## WO3 [Pm-3m], +1.5% biaxial strain in (110), no Poisson relaxation
GW (G₀W₀@PBE) results
calculated minimum direct band gap: 1.950 eV
observed: unstrained WO3 (P21/c): smallest direct gap = 3.5 eV (direct optical gap, photoelectrochemical)

## CuNi3Ag2Sn2 [Pmm2]
GGA-PBE results
density of electronic states g(E) within roughly 0.2 eV on either side of the Fermi level: 0.540 states/eV per atom

## ZrHf3S5Se3 [Pm], +3% [100] uniaxial strain
DFT-LDA results
remark: doubtful: the gap is so narrow that the bands may be inverted
directionally averaged hole effective mass (harmonic mean): 0.460 m0

## ordered Mg0.5Cd0.5Te [R3m]
GGA-PBE results
E_form: -0.67 eV per atom

## ordered Al1.5Ga0.5O3 [Cm], ε_biax = -1.5% in the (010) plane
HSE06@PBE results
calculated energy gap: 5.93 eV
observed: Al1.5Ga0.5O3 (alloy, R-3c): band gap = 7.88 eV (film, XPS energy-loss onset)

## Mg3PSb [Pmm2]
PET-OMAD-S (machine-learned potential) results
remark: without LO-TO splitting
highest phonon wavenumber at q = 0 (without LO–TO splitting): 321 cm^-1

## WSTe [P-6m2], ε_biax = +2.4% in the (0001) plane
PBE+D3(BJ) results
relative change in the (0001) interplanar spacing: -0.874 %

## orthorhombic GeS [Pnma]
rev-vdW-DF2 results
average volume per atom: 20.9 Å³/atom
observed: volume = 20.48 Å³/atom (diffraction)

## Mg3STe2 [P3m1]
GGA-PBEsol results
E_form: -0.96 eV per atom

## ordered Hg0.5Zn0.5Te [R3m]
GGA-PBEsol results
average volume per atom: 31.2 Å³/atom

## rock-salt RbCl [Fm-3m], -1.5% biaxial strain in the (001) plane
GGA-PBEsol results
total energy per atom referenced to zero strain: 2.556 meV atom⁻¹
direction-averaged in-plane stress σip (positive for tension): -0.729 GPa

## ordered WSe0.5Te1.5 [P3m1]
DFT-LDA results
average volume per atom: 22.7 Å³/atom